Calculated properties

At the DFT-r2SCAN level, YNiHgGe2 (I-4m2) shows a density of 8.816 g/cc, a mean nearest-neighbour distance of 2.625 Å, a cell length a of 4.138 Å, a unit-cell edge length c of 10.86 Å and an avg. NN distance at the Ge site (5 neighbors) of 2.530 Å.
According to DFT (LDA), orthorhombic ZnMgO2 (#59) (-0.75% biaxial strain in the (100) plane) has a calculated smallest valence-to-conduction band gap at the same k-point of 3.356 eV. Measurements on ZnMgO2 (alloy, P63mc) find a band gap of 4.5 eV (film).